| Compound | Symmetry | Case | Method | Result | lab value |
|---|---|---|---|---|---|
| La2IrIn8 | P4/mmm | +1.2% biaxial strain in the (001) plane | DFT (r2SCAN) | lattice constant a 4.789 Å; lattice constant c 12.32 Å; density 8.159 g/cm³; mean distance to the nearest neighbour 3.097 Å; shortest distance from La to its first shell of neighbours 3.316 Å; longest distance from La to its first shell of neighbours 3.749 Å | unstrained La2IrIn8 (P4/mmm): a = 4.706, c = 12.312 Å (293 K, diffraction) |
| ZrMoGeSi3 | Amm2 | -1.5% uniaxial strain along [100] | DFT (PBEsol) | lattice constant a 4.576 Å; lattice constant b 4.696 Å; lattice constant c 8.332 Å; density 6.382 g/cm³; mean distance to the nearest neighbour 2.664 Å; shortest distance from Mo to its first shell of neighbours 2.672 Å | - |